Computed values

## trirutile WV2O6, (100) surface plane, film 9.3 angstroms in thickness
hybrid DFT (HSE06) results
remark: doubtful: it includes the strain energy of another functional's geometry
surface energy γ: 1.29 J m-2

## BaAu2Sn [R-3m], (11-20) surface, 11.9 Å film
DFT (r2SCAN) results
electron work function: 3.76 eV

## titanium tungsten chromium nitride (TiWCr2N2) [P4mm, tetragonal], (110) surface plane, film 8.3 angstroms in thickness
HSE12+SOC results
electron work function: 3.80 eV

## ScZr5Zn4 intermetallic [P4/mmm, tetragonal], (110) surface plane, film 6.9 angstroms in thickness
DFT (r2SCAN) results
electron work function: 3.83 eV

## Zr5NO2, thin (110)-oriented layer, approximately 10 Å thick, indexed in the ordered unit cell, with C on the outermost O sites
hybrid DFT (HSE06) results
density of states N(E) averaged over approximately EF ± 0.2 eV: 0.368 states/eV per atom

## potassium sodium rhodium fluoride (K2NaRhF6) [Fm-3m, cubic], (110) surface plane, film 11.8 angstroms in thickness
hybrid DFT (HSE06) results
surface energy γ: 0.45 J m-2

## ZrRhNiIn intermetallic [F-43m, cubic]
r2SCAN+rVV10+SOC results
density of states N(E) averaged over approximately EF ± 0.4 eV: 0.746 states/eV per atom

## CaPt2GaSn intermetallic [P4/nmm, tetragonal], (100) surface plane, film 8.5 angstroms in thickness
hybrid DFT (HSE06) results
remark: doubtful: it includes the strain energy of another functional's geometry
surface energy γ: 0.91 J m-2

## MgFe2Pd9 intermetallic [P4/mmm, tetragonal], Ru_Fe, substituted fraction x = 1/8
DFT (r2SCAN) results
remark: doubtful
cell spin magnetic moment: 35 μ_B

## Zr8N2O [C2/m], (010) surface, 11.5 Å film
hybrid DFT (HSE06) results
electron work function: 2.92 eV

## ScZn2SbO6 [R3, rhombohedral], neutral Va_Sb, 40 atoms per supercell
GW (G0W0@HSE06) results
calculated largest energy gap near the Fermi level: 2.126 eV

## Tl2ZnSiTe4 [I-42m, tetragonal], (100) surface plane, film 12.5 angstroms in thickness
hybrid DFT (HSE06) results
ionization energy: 5.81 eV

## Ti3Ta2Ru4Co intermetallic [P4mm, tetragonal], neutral Ti_Ta (site 1 of 2), 40-atom supercell, referenced to the pure elements
r2SCAN+SOC results
formation energy E_f: -1.02 eV

## MgPdGa intermetallic, thin (10-10)-oriented layer, approximately 8 Å thick, indexed in the ordered unit cell, with Y on the outermost Ga sites
HISS results
electron work function: 3.59 eV

## lanthanum nickel oxide (LaNiO3) [Imma, orthorhombic]
HISS results
highest spin moment of any atom: 1.280 μ_B

## potassium copper arsenide (K3Cu3As2) [R-3m, rhombohedral], neutral Va_K (14-fold site), 32-atom supercell, referenced to the pure elements
DFT (PBEsol) results
formation energy E_f: 1.68 eV

## LaRuZn intermetallic, thin (10-10)-oriented layer, approximately 12 Å thick, indexed in the ordered unit cell, with Y on the outermost La sites
hybrid DFT (HSE06) results
density of states N(E) averaged over approximately EF ± 0.2 eV: 0.513 states/eV per atom

## scheelite-type ScVO4 [I41/a], (101) surface, 13.2 Å film
HISS results
calculated band-gap energy: 4.93 eV
experiment: bulk ScVO4 (I41/amd): optical gap = 3.49 eV (77 K, lowest band of the luminescence excitation spectrum)

## In2GaV3C3Ge3, two-dimensional (2D) nanosheet
DFT (PBEsol) results
remark: doubtful
electron work function: 4.03 eV

## CsRbHgSn intermetallic [Amm2, orthorhombic], neutral Hg_i, 32 atoms per supercell
N12 results
calculated largest energy gap near the Fermi level: 0.402 eV
calculated occupied-unoccupied gap: 0.402 eV

## MgHf2Ir3 intermetallic [P4/mmm, tetragonal], (101) surface plane, film 15.0 angstroms in thickness
MS0 results
density of states N(E) averaged over approximately EF ± 0.2 eV: 0.447 states/eV per atom

## Rh2Ni2AsP [P4mm, tetragonal], Ir_Rh (next to 1 P), substituted fraction x = 1/8
rVV10 results
ΔE_sub: 0.85 eV

## RhNiCu2 intermetallic [I-4m2, tetragonal]
hybrid DFT (HSE06) results
remark: doubtful: it includes the strain energy of another functional's geometry
formation energy from the elements: 0.01 eV per atom

## SiSSe [P21/c], sheet, 3 layers
DFT (LDA) results
remark: doubtful: the cell may not be fully relaxed
EA: 3.42 eV

## barium beryllium nitride (BaBe2N2) [I4/mcm, tetragonal], (101) surface plane, film 7.0 angstroms in thickness
hybrid DFT (HSE06) results
EA: 1.45 eV

## Nb2GaC MAX phase [P63/mmc, hexagonal]
hybrid DFT (HSE06) results
density of states N(E) averaged over approximately EF ± 0.4 eV: 0.314 states/eV per atom

## V3FeGaSe8 [R3m], neutral Se vacancy (next to 3 V), 26-atom cell
DFT (r2SCAN) results
density of states N(E) averaged over approximately EF ± 0.4 eV: 0.367 states/eV per atom
spin polarization near the Fermi level: 44.54 %
cell spin magnetic moment: 14 μ_B
highest spin moment of any atom: 3.114 μ_B

## yttrium platinum silicide (Y2Pt6Si) [C2/m, monoclinic]
DFT (r2SCAN) results
lattice parameter a: 9.633 angstrom
lattice constant b: 5.586 angstrom
c-axis length: 6.095 angstrom
density: 14.38 g/cc
mean nearest-neighbour (NN) spacing: 2.532 angstrom
β (conventional cell): 104.2 deg

## In2Ga2PAs3 [Pm, monoclinic], neutral As_In (site 2 of 4), 32-atom supercell, referenced to the pure elements
hybrid DFT (HSE06) results
remark: doubtful: it includes the strain energy of another functional's geometry
formation energy E_f: 2.16 eV

## CoNi2Zn intermetallic [R-3m, rhombohedral], (11-20) surface plane, film 5.0 angstroms in thickness
DFT (r2SCAN) results
density of states N(E) averaged over approximately EF ± 0.2 eV: 0.855 states/eV per atom
spin polarization near the Fermi level: -67.14 %
highest spin moment of any atom: 2.130 μ_B

## AuAgIn intermetallic [I4mm, tetragonal]
OFR2 results
formation energy from the elements: -0.06 eV per atom

## Co2Al3 intermetallic [I4/mmm, tetragonal], Mn_Co, substituted fraction x = 1/10
DFT (PBEsol) results
density of states N(E) averaged over approximately EF ± 0.4 eV: 0.494 states/eV per atom
spin polarization near the Fermi level: 7.97 %
cell spin magnetic moment: 3.444 μ_B
highest spin moment of any atom: 0.513 μ_B